{"formula": "Fe", "sg": "#225", "expt.": "Fe (Im-3m): bulk modulus = 168 GPa (293 K)", "xc": "EAM (force field)", "bulk modulus [GPa]": 52}
{"formula": "FeLaB2", "sg": "#76", "xc": "GGA-PBE", "largest spin moment on one atom [μB]": 1.170}
{"formula": "NaCrO2", "sg": "C2/m", "case": "at 12 GPa", "xc": "RPBE", "largest spin moment on one atom [μB]": 2.657}
{"formula": "GaScCu2O4", "sg": "#164", "xc": "SevenNet-l3i5+D3(BJ) (machine-learned potential)", "shear modulus (Hill average) [GPa]": 46.62, "Young's modulus (Hill average) [GPa]": 127.1, "elastic constant C11 [GPa]": 203.0, "elastic constant C12 [GPa]": 86.95, "elastic constant C13 [GPa]": 115.4, "elastic constant C33 [GPa]": 460.8}
{"formula": "NbSi3C2Ge2", "sg": "#8", "xc": "PET-OMAD-S (machine-learned potential)", "volume [Å³ per atom]": 14.2}
{"formula": "Ge2SiC", "sg": "R3m", "xc": "MACE-MPA-0 (machine-learned potential)", "volume [Å³ per atom]": 16.0}
{"formula": "In2PAs", "sg": "P-4m2", "xc": "GGA-PBE", "calculated smallest direct gap [eV]": 0.151}
{"formula": "Co4N", "sg": "Pm-3m", "xc": "GGA-PBE", "net magnetic moment [μB per atom]": 1.27}
{"formula": "tetragonal Mo2B", "case": "+1% biaxial strain in the (001) plane", "expt.": "unstrained Mo2B (I4/mcm): volume = 12.15 Å³/atom (diffraction)", "xc": "r²SCAN", "volume [Å³ per atom]": 12.3}
{"formula": "Ti2SrBaO6", "sg": "#123", "expt.": "Ti2SrBaO6 (alloy, Pm-3m): smallest direct gap = 3.96 eV (film, optical transmittance)", "xc": "HSE03", "calculated smallest direct gap [eV]": 3.183}
{"formula": "ordered AlP0.6As0.4", "sg": "#160", "case": "-1% uniaxial strain along [0001]", "xc": "GFN1-xTB (tight binding)", "volume [Å³ per atom]": 21.4}
{"formula": "ordered Ta0.5Nb0.5C", "sg": "#187", "case": "+1.6% biaxial strain in the (0001) plane", "xc": "GGA-PBE", "density of states within about 0.2 eV of the Fermi level [states/eV per atom]": 0.447, "mean Fermi velocity [10⁵ m/s]": 6.124, "energy relative to the unstrained cell [meV/atom]": 11.07, "mean in-plane stress, positive in tension [GPa]": 8.039}
{"formula": "Ni8FeLaGe4", "sg": "#42", "xc": "GGA-PBE", "lattice constant a [Å]": 11.27, "lattice constant b [Å]": 11.34, "lattice constant c [Å]": 11.81}
{"formula": "ReVS2Te2", "sg": "#187", "case": "+3% biaxial strain in the (0001) plane", "xc": "r²SCAN", "calculated band gap [eV]": 0.00}
{"formula": "SnPd6GeSi", "sg": "#174", "xc": "MACE-MPA-0 (machine-learned potential)", "volume [Å³ per atom]": 15.9}
{"formula": "Fe4MnV", "sg": "#187", "xc": "WC", "remark": "doubtful", "net magnetic moment [μB per atom]": 1.16}
{"formula": "Nb2LiKO6", "sg": "#160", "xc": "r²SCAN", "calculated band gap [eV]": 2.49}
{"formula": "beta1-Ni3Si", "case": "+1.2% biaxial strain in the (111) plane", "xc": "GGA-PBE", "volume [Å³ per atom]": 10.9}
{"formula": "PdHfSi", "sg": "#62", "expt.": "volume = 16.05 Å³/atom (diffraction)", "xc": "r2SCAN+rVV10", "volume [Å³ per atom]": 15.9}
{"formula": "PbZrBa2O6", "sg": "#87", "case": "+0.8% biaxial strain in the (001) plane", "xc": "HSE06@PBE", "calculated smallest direct gap [eV]": 3.842}
{"formula": "ordered W0.5Mo0.5O3", "sg": "#99", "case": "-2% biaxial strain in the (001) plane", "xc": "HSE06@PBE", "calculated band gap [eV]": 1.80}
{"formula": "B1 InN", "case": "-1.6% uniaxial strain along [001]", "xc": "GFN1-xTB (tight binding)", "lowest optical phonon at the zone centre (negative if imaginary) [cm⁻¹]": 245.9}
{"formula": "InAu2Lu", "sg": "#225", "case": "+1.5% biaxial strain in the (001) plane", "xc": "GGA-PBE", "density of states within about 0.2 eV of the Fermi level [states/eV per atom]": 0.411, "mean Fermi velocity [10⁵ m/s]": 8.826, "energy relative to the unstrained cell [meV/atom]": 1.555, "mean in-plane stress, positive in tension [GPa]": 0.907}
{"formula": "PbZrCl6", "sg": "Pmma", "xc": "r²SCAN", "remark": "doubtful", "density of states within about 0.4 eV of the Fermi level [states/eV per atom]": 0.312}